{"formula": "Zn₃CdO₄", "sg": "P4̄3m, No. 215", "xc": "SevenNet-l3i5 (machine-learned potential)", "formation energy per atom [eV per atom]": -1.30}
{"formula": "Zn6MoWN8", "sg": "Pm", "xc": "SevenNet-l3i5 (machine-learned potential)", "formation energy per atom [eV per atom]": -0.26}
{"formula": "WTeMo₂O₁₂", "sg": "P4, No. 75", "xc": "SevenNet-l3i5 (machine-learned potential)", "max. Γ phonon freq. (computed cell) [cm⁻¹]": 1012}
{"formula": "KScO₂", "sg": "R3̄m, No. 166", "case": "(112̄0) face, film 4.8 angstroms in thickness", "xc": "DFT-PBEsol", "ionisation energy [eV]": 3.64}
{"formula": "HfCd", "case": "(110) film, about 9 Å thick ({100} on the underlying cubic axes), with Ga for the outermost Cd", "xc": "DFT-PBE", "workfunction [eV]": 3.83}
{"formula": "Co₆Cu", "sg": "R3̄m, No. 166", "xc": "SevenNet-l3i5 (machine-learned potential)", "elastic tensor component C44 [GPa]": 65.35, "Poisson's ratio (Voigt–Reuss–Hill average)": 0.299, "longitudinal sound speed in the polycrystalline material [km/s]": 5.313, "polycrystalline shear wave velocity [km/s]": 2.843, "Debye temperature from elastic constants [K]": 424.3}
{"formula": "TaMo₃S₆Se₂", "sg": "Pm, No. 6", "case": "Cl-on-S substitution (site 2 of 6), 1 out of 12", "xc": "DFT-PBE", "remark": "doubtful", "density of states within about 0.4 eV of the Fermi energy [states/eV per atom]": 0.153}
{"formula": "HfSiO4", "sg": "I41/amd", "experiment": "HfSiO4 (amorphous): band gap = 6.0 eV", "xc": "HSE06@PBE", "calculated bandgap energy [eV]": 7.28}
{"formula": "NbSi4C5", "sg": "Cm", "case": "P substituting for C (next to 4 Si), 1 in 25", "xc": "DFT-PBEsol", "density of states within about 0.4 eV of the Fermi energy [states/eV per atom]": 0.233}
{"formula": "Al₂Se₂ClBr", "sg": "Pmm2, No. 25", "case": "S-on-Br substitution, 1 in every 4, with -1.2% equibiaxial strain parallel to (001) in the ordered crystal's frame", "xc": "PBE+D3(BJ)", "calculated largest energy gap near the Fermi level [eV]": 1.148, "calculated ε(lowest unoccupied) − ε(highest occupied) [eV]": 0.000}
{"formula": "HgZnSeTe", "sg": "P3m1, No. 156", "case": "(112̄0) face, film 8.6 angstroms in thickness", "xc": "DFT-PBE", "remark": "doubtful: it includes the strain energy of another functional's geometry", "γ_surf [J m⁻²]": 0.12}
{"formula": "TaWS₄", "sg": "P6̄m2, No. 187", "case": "Cr-on-Ta substitution, 1 out of 4", "xc": "rev-vdW-DF2", "density of states within about 0.4 eV of the Fermi energy [states/eV per atom]": 0.338}
{"formula": "wurtzite cadmium oxide", "case": "neutral Cd-site vacancy, -1% biaxial (0001) strain, 36-atom supercell, Cd-rich conditions", "xc": "SCAN", "remark": "doubtful: it includes the strain energy of another functional's geometry", "ΔE_f [eV]": 5.54}
{"formula": "In₄GaP₅", "sg": "Imm2, No. 44", "case": "(100) face, film 8.2 angstroms in thickness", "experiment": "bulk Ga0.2In0.8P (alloy, F-43m): band gap = 1.54 eV (single crystal, 300 K, direct, absorption)", "xc": "DFT-r2SCAN", "calculated E_g (direct) [eV]": 1.555}
{"formula": "IrCo₂", "sg": "Immm, No. 71", "case": "(100) face, film 6.4 angstroms in thickness", "xc": "DFT-PBEsol", "remark": "doubtful", "workfunction [eV]": 4.74}
{"formula": "orthorhombic calcium hydride", "case": "(100) face, film 14.8 angstroms in thickness", "xc": "r2SCAN+D4", "electron affinity χ [eV]": 2.03}
{"formula": "CrZn₂Te₃", "sg": "Imm2, No. 44", "case": "(010) face, film 19.8 angstroms in thickness", "xc": "revPBE", "density of states within about 0.2 eV of the Fermi energy [states/eV per atom]": 0.446, "spin polarization near the Fermi level [%]": 100, "largest local magnetic moment (spin contribution) [Bohr magnetons]": 3.395}
{"formula": "HfZrN₂", "sg": "P6̄m2, No. 187", "xc": "DFT-PBEsol", "remark": "doubtful", "mean Fermi velocity ⟨v_F⟩ [10⁵ m/s]": 4.806}
{"formula": "HfTiMo2Si4", "sg": "Pmm2", "case": "Ge substituting for Si (next to 2 Hf, 3 Mo, 6 Si and 1 Ti), 25% Ge", "xc": "DFT-PBE", "density of states within about 0.4 eV of the Fermi energy [states/eV per atom]": 0.625}
{"formula": "gallium(II) sulfide", "sg": "R3̄m, No. 166", "case": "nanosheet, 3-layer slab", "experiment": "GaS (3-layer polytype, R-3m): band gap = 2.55 eV (film, room-temperature photoluminescence)", "xc": "DFT (LDA)", "calculated bandgap energy [eV]": 1.63}
{"formula": "In4Sn3Pb", "sg": "I-42m", "case": "As substituting for Pb, 1 in 4", "xc": "PET-OMAD-S (machine-learned potential)", "substitutional energy [eV]": -0.22}
{"formula": "indium oxide", "sg": "Pbcn, No. 60", "case": "neutral O-site vacancy (site 1 of 2), 40-site supercell, μ_O at the O-rich limit", "xc": "SevenNet-l3i5 (machine-learned potential)", "ΔE_f [eV]": 3.89}
{"formula": "CoNi4Si10", "sg": "Immm", "case": "In substituting for Si (next to 2 Co, 2 Ni and 6 Si), 10% In", "xc": "DFT-PBEsol", "remark": "doubtful: the average over energy may be far from the value at the Fermi level itself, and can even change the other way", "density of states within about 0.4 eV of the Fermi energy [states/eV per atom]": 0.235}
{"formula": "CaInAlO4", "sg": "R3m", "case": "(11-20) surface, 8.5 Å film", "xc": "DFT-PBE", "electron affinity χ [eV]": 2.91}
{"formula": "Al₂SbAs", "sg": "P4̄m2, No. 115", "xc": "DFT-PBE", "calculated largest energy gap near the Fermi level [eV]": 0.708, "calculated ε(lowest unoccupied) − ε(highest occupied) [eV]": 0.708}
{"formula": "InGaMgO₄", "sg": "R3m, No. 160", "case": "(112̄0) face, film 6.6 angstroms in thickness", "xc": "PBE+D3", "electron affinity χ [eV]": 4.08}
{"formula": "Hf₂CO", "sg": "R3̄m, No. 166", "xc": "DFT-PBEsol", "unit-cell edge length a [Å]": 3.230, "lattice parameter c [Å]": 15.90}
{"formula": "Al2GaPSb2", "sg": "I-4m2", "xc": "DFT-PBEsol", "orientationally averaged effective hole mass (harmonic average) [m_0]": 0.143, "max. Γ phonon freq. (computed cell) [cm⁻¹]": 373.6}
{"formula": "Pt2Mo-type MoNi₂", "case": "(110) face, film 10.5 angstroms in thickness", "xc": "DFT (LDA)", "density of states within about 0.2 eV of the Fermi energy [states/eV per atom]": 0.853}
{"formula": "MoSeTe", "sg": "P63mc", "case": "sheet, 2 layers", "xc": "DFT (LDA)", "remark": "doubtful", "orientationally averaged effective hole mass (harmonic average) [m_0]": 1.909}
{"formula": "Ruddlesden-Popper barium orthoplumbate", "sg": "I4/mmm, No. 139", "xc": "DFT-PBEsol", "formation energy per atom [eV per atom]": -2.06}
{"formula": "Mg₄ZnO₅", "sg": "C2/m, No. 12", "xc": "DFT-PBEsol", "orientationally averaged effective hole mass (harmonic average) [m_0]": 1.211, "modulus of rigidity (Hill average) [GPa]": 112.2, "Hill-averaged Young's modulus [GPa]": 274.6}